Computed values

crystal  symmetry  case  functional  remark  result  experiment
h-MgO  #194  +0.75% isotropic strain within the (112̄0) plane  HSE06  -  theoretical energy gap 4.99 eV  unstrained MgO (magnesia, Fm-3m): band gap 7.8 eV
InBY4Sb6  Cm  -  PBEsol  -  formation enthalpy -0.28 eV/atom  -
trigonal SnGeSi  #164  +1.5% isotropic strain within the (0001) plane  r2SCAN  -  average volume per atom 26.2 Å³/atom  -
monoclinic Mo₂Al₃  #12  -  r2SCAN  -  dimensionless electron–phonon coupling λel-ph 0.751; electronic mean free path ℓ at room temperature 2.822 nm  -
rhombohedral CoNi₂Cu  #166  -  PBEsol  -  elastic stiffness constant C12 149.9 GPa; elastic stiffness constant C13 118.8 GPa; elastic stiffness constant C33 398.0 GPa; elastic stiffness constant C44 80.30 GPa; highest spin moment of any atom 1.680 μ_B; Poisson's ratio (Voigt–Reuss–Hill average) 0.303  -
orthorhombic PbSi₄C₂Ge₃  #44  -  HSE06  -  lowest zone-center optical phonon frequency (negative if imaginary) 54.02 cm⁻¹  -
trigonal ZnCd₂Se₃  #156  uniaxially strained by -3% along [0001], zero transverse strain  Stillinger-Weber (force field)  -  lowest zone-center optical phonon frequency (negative if imaginary) 35.82 cm⁻¹  -
rhombohedral Sr₂Rh₃Sn  #166  -  r2SCAN  -  ρλ along the c-axis 12.60 10⁻¹⁶ Ω m²  -
tetragonal ordered Sr₀.₈Ba₀.₂S  #139  -  HSE06  -  effective mass of electrons 0.44 m0  -
AgInGa  Ima2  -  LDA  -  formation enthalpy -0.01 eV/atom  -
cubic LiTaRuSi  #216  -  rMS-RPBEl  -  effective mass of electrons 0.34 m0  -
tetragonal CdIn₅  #123  -  MS2  -  theoretical energy gap 0.00 eV  -
hexagonal AuGaO₂  #194  -  LDA  -  lowest zone-center optical phonon frequency (negative if imaginary) 39.67 cm⁻¹  -
tetragonal CdGa₂SiN₄  #121  at a pressure of 10 GPa  PBEsol  -  average volume per atom 11.0 Å³/atom  -
cubic Ru₂AlSi  #225  -  HSE06  without LO-TO splitting  maximum zone-center phonon frequency (no LO-TO splitting) 361 cm⁻¹  -
MgCuPd2  P4/mmm  on the lattice of MgPtPd2  r2SCAN  -  theoretical energy gap 0.00 eV  -
SrMg2InZn  I4mm  -  HSE06  -  theoretical energy gap 0.00 eV  -
SbPO4  Cmcm  -  MACE-MPA-0 (machine-learned potential)  -  formation enthalpy -2.03 eV/atom  -
triclinic Hf₂TiSe₄S₂  #2  -  HSE06+D3(BJ)  -  formation enthalpy -1.54 eV/atom  -
AgCu4  I4/m  -  PBEsol  -  lowest zone-center optical phonon frequency (negative if imaginary) 133.2 cm⁻¹  -
rhombohedral ordered PbGeS₀.₅Te₁.₅  #160  -  MACE-MPA-0 (machine-learned potential)  -  average volume per atom 30.3 Å³/atom  -
tetragonal YNi₂Si₂  #139  -  r2SCAN  -  unit-cell parameter a 3.948 Å; lattice parameter c 9.489 Å; calculated density 5.892 g/cm^3; average nearest-neighbour interatomic distance 2.439 Å; d_min(Ni–first shell) 2.287 Å; maximum first-shell Ni–neighbour separation r_max 2.287 Å  a = 3.959, c = 9.55 Å (diffraction)
cubic HfPdAgAl  #216  -  HSE06  -  formation enthalpy -0.54 eV/atom  -
tetragonal Zn₂GaPN₄  #82  +2% isotropic strain within the (001) plane  PBEsol  -  average volume per atom 10.7 Å³/atom  -
zincblende BeS  -  -  r2SCAN  -  average lattice thermal conductivity at room temperature 149.3 W/mK; direction-averaged lattice contribution to the thermal conductivity at room temperature with every element isotopically pure 162.4 W/mK  -
tetragonal Y₂Si  #140  -  r2SCAN  -  formation enthalpy -0.56 eV/atom  -
rhombohedral Al₂NP  #160  -  PET-OMat-S (machine-learned potential)  -  Hill-averaged shear modulus GH 60.15 GPa; Young's modulus (Voigt–Reuss–Hill average) 152.6 GPa; elastic stiffness constant C11 183.1 GPa; elastic stiffness constant C12 52.03 GPa; elastic stiffness constant C13 69.38 GPa; elastic stiffness constant C33 261.9 GPa  -
ScAuGe  P63mc  -1% uniaxial strain along [11-20]  MS-PBEl  -  D(E) averaged from about 0.2 eV below to about 0.2 eV above EF 0.324 states/eV per atom  -
tetragonal Rh₂CuAl₃  #123  -  rMS-RPBEl  -  theoretical energy gap 0.00 eV  -
trigonal HfPtS₄  #164  -1% isotropic strain within the (0001) plane  SevenNet-0+D3(BJ) (machine-learned potential)  -  strain energy per atom 1.824 meV/atom; mean biaxial stress (tension positive) -1.514 GPa  -
Sn3SeS5  P3m1  +1.5% biaxial strain in the (0001) plane, other dimensions held  r2SCAN+D3(BJ)  -  average nearest-neighbour interatomic distance 2.605 Å; d_min(Se–first shell) 2.685 Å; maximum first-shell Se–neighbour separation r_max 2.685 Å  -
cotunnite HfO₂  -  +2.4% isotropic strain within the (001) plane  r2SCAN  -  strain energy per atom 14.76 meV/atom; mean biaxial stress (tension positive) 9.447 GPa  -